| Compound | Symmetry | Case | measured | Functional | Remark | Result |
|---|---|---|---|---|---|---|
| α-zirconium | No. 194 | (0001) slab, slab thickness = 7.7 Å | Zr (α, P63/mmc): work function 4.05 eV | optB88-vdW | - | work function 3.84 eV |
| ZrTi3 | Imm2 | - | - | WC | doubtful: it includes the strain energy of another functional's geometry | mixing energy relative to Zr and Ti in the P63/mmc structure 52.87 meV per atom |
| HfTiN (hafnium titanium nitride) | No. 65 | - | - | PET-OMat-S (machine-learned potential) | - | ΔEf -1.33 eV/atom |
| ordered Hf0.5Ti0.5Se2 | No. 164 | - | - | r²SCAN+D3(BJ) | - | a 3.653 Å; cell length c 12.22 Å |
| Mg2PCl | No. 160 | Se substitutional on Cl, 1 in every 7, with +1.2% equibiaxial strain parallel to (0001) in the ordered crystal's frame | - | DFT-PBE | doubtful: the moment doesn't fit the electron count, so bands are partly filled on this k-mesh | total magnetic moment per cell 0.556 μ_B; maximum site-projected spin moment 0.039 μ_B |
| Co-Ga compound CoGa3 | No. 136 | - | formation enthalpy -0.3047 eV/atom (powder, 298 K, direct synthesis calorimetry) | PET-OMat-S (machine-learned potential) | - | ΔEf -0.26 eV/atom |
| HfCoNiSi2 (hafnium cobalt nickel silicide) | No. 119 | (1 0 0) slab, slab thickness = 5.5 Å | - | DFT-PBEsol | - | average DOS within approximately ±0.2 eV of the Fermi level 0.969 states/eV per atom |
| rutile SnO2 | P42/mnm | (001) surface, 4.9 Å film | - | DFT-PBE | - | mean NN distance 1.988 Å; distance between the top and bottom atomic planes of the slab 3.450 Å; minimum distance between any two atoms 1.972 Å |
| ordered Sc0.75Al0.125In0.125N | No. 10 | - | - | DFT-PBE | - | a 5.528 Å; length of lattice vector b 3.190 Å; cell length c 10.48 Å |
| Ni-Cu compound NiCu | No. 12 | - | - | DFT-PBEsol | - | V/N 10.8 Å³ per atom |
| Hf2PtNiSn2 | R3m | - | - | PET-OMat-S (machine-learned potential) | - | elastic stiffness constant C44 72.58 GPa; ν (Hill average) 0.273; polycrystalline P-wave velocity 4.416 km/s; aggregate shear-wave velocity VS 2.466 km/s; θD from elastic constants 299.2 K |
| tetradymite-type Sb2SeTe2 | R-3m | - | - | rVV10 | - | ΔEf -0.18 eV/atom |
| ordered FeSe0.5Te0.5 | No. 59 | (1 0 0) slab, slab thickness = 7.8 Å | - | DFT-PBE | doubtful: it includes the strain energy of another functional's geometry | specific surface energy 0.22 J/m^2 |
| Al12As9SbP2 | No. 6 | - | - | PET-MAD-S 1.6 (machine-learned potential) | - | G_VRH 39.79 GPa; Young's modulus (Voigt–Reuss–Hill average) 99.75 GPa; maximum zone-centre vibrational frequency of the computational cell 404.1 cm^-1; mixing enthalpy with respect to Pmm2 Al4As3Sb and Pmm2 Al4As3P 5.552 meV per atom |
| TaNbN (tantalum niobium nitride) | No. 129 | (1 0 0) slab, slab thickness = 7.9 Å | - | DFT-r2SCAN | - | average DOS within approximately ±0.2 eV of the Fermi level 0.669 states/eV per atom |
| ordered PbS0.5Se0.5 | No. 166 | (11-20) slab, slab thickness = 8.5 Å | - | DFT-PBEsol | - | mean NN distance 2.758 Å; distance between the top and bottom atomic planes of the slab 6.298 Å; minimum distance between any two atoms 2.723 Å |
| In3Ga2P3As2 | Cm | neutral Ga-on-In antisite (next to 3 As and 1 P), 30-atom cell, from the pure elements | - | PBEsol+D3 | doubtful: it includes the strain energy of another functional's geometry | energy of formation -0.16 eV |
| ZrTiN2 | P-6m2 | (11-20) surface, 6.2 Å film | - | DFT-PBE | - | mean NN distance 2.048 Å; distance between the top and bottom atomic planes of the slab 4.726 Å; minimum distance between any two atoms 1.972 Å |
| Pt3PdSb8 (platinum palladium antimonide) | No. 148 | - | - | DFT-PBE | - | average DOS within approximately ±0.4 eV of the Fermi level 0.254 states/eV per atom |
| Ba2Ge (barium germanide) | No. 62 | Al substitutional on Ge, on 1 of 8 sublattice sites | - | DFT-PBEsol | doubtful | total magnetic moment per cell 0.265 μ_B; maximum site-projected spin moment 0.019 μ_B |
| ordered Ga0.5Al0.5P | No. 156 | (11-20) slab, slab thickness = 9.7 Å | - | HSE06@PBE | - | CBM depth below vacuum 3.67 eV |
| CdSn2O3 (cadmium tin oxide) | No. 12 | (1 0 0) slab, slab thickness = 4.6 Å | - | DFT-r2SCAN | - | specific surface energy 0.77 J/m^2 |
| Ta-W-Mo compound Ta3WMo2 | No. 38 | neutral Ta vacancy (next to 4 Mo, 8 Ta and 2 W), 24-atom cell, chemical potentials of the pure elements | - | DFT-r2SCAN | - | energy of formation 3.63 eV |
| Co3Fe | Pm-3m | (111) surface, 4.0 Å film | - | DFT-PBEsol | - | work function 4.97 eV |
| Mg-Au compound MgAu | No. 166 | - | - | DFT-PBE | - | average DOS within approximately ±0.4 eV of the Fermi level 0.278 states/eV per atom |
| Fe-Co-Ni compound Fe3CoNi2 | No. 12 | (0 1 0) slab, slab thickness = 7.2 Å | - | DFT-PBE | - | total magnetic moment per atom 1.88 μB per atom |
| Ru-Ir compound RuIr | No. 123 | (1 1 0) slab, slab thickness = 11.4 Å | - | DFT-PBE | - | average DOS within approximately ±0.2 eV of the Fermi level 1.245 states/eV per atom |
| 9R-zinc monosulfide | - | neutral Zn vacancy (site 1 of 3), 24 atoms per supercell | - | DFT-PBE | doubtful: the moment doesn't fit the electron count, so bands are partly filled on this k-mesh | total magnetic moment per cell 1.175 μ_B; maximum site-projected spin moment 0.157 μ_B |
| dimolybdenum nitride | No. 166 | (10-11) slab, slab thickness = 7.4 Å | - | MACE-MPA-0 (machine-learned potential) | - | specific surface energy 1.76 J/m^2 |
| rock salt carborundum | No. 225 | (0 0 1) slab, slab thickness = 8.1 Å | SiC (hexagonal, P63mc): mean surface energy 3 J/m² | DFT (LDA) | - | specific surface energy 1.74 J/m^2 |
| Zr2CN | No. 166 | (11-20) slab, slab thickness = 9.8 Å | - | DFT-PBEsol | - | specific surface energy 3.26 J/m^2 |
| FeCoP (iron cobalt phosphide) | No. 62 | - | - | SevenNet-l3i5 (machine-learned potential) | - | ΔEf -0.58 eV/atom |